MS1 predicts that ordered Sn₀.₅Ge₀.₅As (Cm, no. 8) (remark: doubtful: it includes the strain energy of another functional's geometry) has a mixing energy relative to GeAs and SnAs in the C2/m structure of 18.51 meV/atom.
HSE12+SOC predicts that Bi₂SrBa₃O (Immm, no. 71) has a theoretical electronic band gap of 0.64 eV.
LDA predicts that Ca₂TeF₂ (Fmmm, no. 69) has a volume per atom of 18.2 Å^3/atom.
PBEsol predicts that ZnAu₂SiO₄ (I-4, no. 82) has a volume per atom of 13.0 Å^3/atom.
HSE12 gives ZnCuAgSiSe₄ (I-4, no. 82) (-0.5% biaxial strain in the (100) plane) a theoretical E_g (direct) of 1.810 eV, a strain energy of 0.252 meV/atom and a ⟨σ_∥⟩ (tension positive) of -0.355 GPa.
HSE06 predicts that disilicon carbide (I-4m2, no. 119) (on the lattice of Ge2C) has a theoretical E_g (direct) of 0.863 eV.
PBEsol gives L12 Ni₃Ge (remark: without LO-TO splitting) a highest-frequency Γ mode without LO–TO splitting of 297 1/cm.
PBEsol gives B2 GaCo (Pm-3m, no. 221) a volume per atom of 11.5 Å^3/atom. In experiments on it, the volume is 11.98 Å³/atom (diffraction).
PET-OMAD-S (machine-learned potential) predicts that Hf4CN (I-4m2) has a modulus of rigidity (Hill average) of 88.46 GPa, a modulus of elasticity (Hill average) of 224.7 GPa, a single-crystal elastic constant C11 of 335.6 GPa, a single-crystal elastic constant C12 of 96.97 GPa, a single-crystal elastic constant C13 of 90.04 GPa and a single-crystal elastic constant C33 of 254.2 GPa.
WC gives ZnHgMg₂S₄ (P3m1, no. 156) a volume per atom of 22.4 Å^3/atom.
r2SCAN gives Hg₄Mg₂Se₃S₃ (P1, no. 1) a volume per atom of 26.5 Å^3/atom.
PBEsol gives ZnMg₂O₃ (I4/mmm, no. 139) (-2.4% uniaxial strain along [110]) a min. optical phonon freq. at Γ (imag. as negative) of 149.3 1/cm, a lattice thermal conductivity (κ_xx + κ_yy + κ_zz)/3 at room temperature of 20.38 W/m·K, an in-plane (⊥ c) lattice thermal conductivity at room temperature of 23.46 W/m·K and an isotopically pure lattice thermal conductivity κ_pure at room temperature, averaged over x, y and z of 21.07 W/m·K.
optB88-vdW gives Sc3Pd2Ni (P4/mmm) (-3% uniaxial strain along [110]) a density of electronic states g(E) within roughly 0.2 eV on either side of the Fermi level of 0.656 states/eV per atom and a σ (uniaxial, tension positive) of -3.475 GPa.
PET-MAD-S 1.6 (machine-learned potential) predicts that Rb₄SiCN₄ (C2/m, no. 12) has a min. optical phonon freq. at Γ (imag. as negative) of 49.71 1/cm.
MS1 predicts that TiNb₂SiC₄ (P3m1, no. 156) (+1.6% uniaxial strain along [11-20]) has a density of electronic states g(E) within roughly 0.2 eV on either side of the Fermi level of 0.426 states/eV per atom, a strain energy of 1.621 meV/atom and a σ (uniaxial, tension positive) of 2.609 GPa.
TASK gives SnCaS₂ (P2₁/m, no. 11) (on the lattice of SrSnS2) a theoretical electronic band gap of 1.36 eV.
r2SCAN predicts that Al₄CuMo (R-3m, no. 166) has a density of electronic states g(E) within roughly 0.2 eV on either side of the Fermi level of 0.453 states/eV per atom, a direction-averaged ω_p of 3.915 eV, a free-carrier plasma energy in the ab plane of 3.966 eV, a c-axis Drude plasma frequency of 3.813 eV, an orientation-averaged ρλ product of 15.77 10⁻¹⁶ Ω m² and a basal-plane resistivity scaling figure of merit (ρ_0λ) of 15.91 10⁻¹⁶ Ω m².
HSE06 predicts that SnCrO₂ (P6₃/mmc, no. 194) (+0.75% biaxial strain in the (11-20) plane) has a magnetic moment of 0.74 μB/atom.
r²SCAN+D3(BJ) gives InBa₂O₃Br (P4/nmm, no. 129) a ΔE_f of -2.58 eV per atom.
r2SCAN gives Au2ZnSnS4 (I-42m) a volume per atom of 22.6 Å^3/atom.
r²SCAN+D3(BJ) gives IrO2 (P42/mnm) a density of electronic states g(E) within roughly 0.4 eV on either side of the Fermi level of 0.461 states/eV per atom, a direction-averaged ω_p of 3.930 eV, a free-carrier plasma energy in the ab plane of 4.257 eV, a c-axis Drude plasma frequency of 3.178 eV, an orientation-averaged ρλ product of 11.98 10⁻¹⁶ Ω m² and a basal-plane resistivity scaling figure of merit (ρ_0λ) of 10.63 10⁻¹⁶ Ω m².
PBEsol+SOC gives Al₂CuTi (P4/mmm, no. 123) a density of electronic states g(E) within roughly 0.2 eV on either side of the Fermi level of 0.468 states/eV per atom.
revTPSS gives RhHfP (P-62m, no. 189) (on the lattice of TaRhP) a density of electronic states g(E) within roughly 0.2 eV on either side of the Fermi level of 0.503 states/eV per atom.
HSE06 gives BiOsBa₂O₆ (R-3, no. 148) (-1.5% uniaxial strain along [1-100]) (remark: not the ground state) a magnetic moment of 0.30 μB/atom.
LDA gives AgPdLaCa (F-43m, no. 216) a ΔE_f of -0.50 eV per atom.
HSE06 predicts that Cu₃Nb (Pm-3m, no. 221) has a density of electronic states g(E) within roughly 0.2 eV on either side of the Fermi level of 0.906 states/eV per atom, a Fermi velocity averaged over the Fermi surface of 2.743 10⁵ m/s, a single-crystal elastic constant C11 of 121.7 GPa, a single-crystal elastic constant C12 of 152.8 GPa and a single-crystal elastic constant C44 of 48.54 GPa.
PET-OMat-S (machine-learned potential) predicts that ordered AlP₀.₅As₀.₅ (R-3m, no. 166) has a single-crystal elastic constant C44 of 51.91 GPa, a ν_H of 0.273, a speed of sound (longitudinal, polycrystalline) of 6.357 km/s, a v_t (polycrystal) of 3.555 km/s and a Debye temperature from elastic wave velocities of 453.9 K.
optB88-vdW gives ordered PbS₀.₆Se₀.₄ (R-3m, no. 166) (-3% uniaxial strain along [0001]) a theoretical electronic band gap of 0.29 eV.
LDA (VWN) gives Al₃NiTa₂ (P6₃/mmc, no. 194) a density of electronic states g(E) within roughly 0.4 eV on either side of the Fermi level of 0.460 states/eV per atom.
HSE06 predicts that Zn₂Cd₃MgO₆ (P3m1, no. 156) (remark: doubtful: it includes the strain energy of another functional's geometry) has a ΔE_f of -1.44 eV per atom.
PBEsol gives AgPt₂Ta (I4/mmm, no. 139) an orientation-averaged ρλ product of 20.03 10⁻¹⁶ Ω m², a basal-plane resistivity scaling figure of merit (ρ_0λ) of 20.95 10⁻¹⁶ Ω m², a bulk resistivity × MFP, c direction of 18.41 10⁻¹⁶ Ω m², a ν_H of 0.332, a speed of sound (longitudinal, polycrystalline) of 4.580 km/s and a v_t (polycrystal) of 2.296 km/s.
r2SCAN gives AcAgPH (P4/nmm, no. 129) (+2.4% shear strain between [100] and [001]) a strain energy of 1.874 meV/atom and a shearing stress of 1.309 GPa.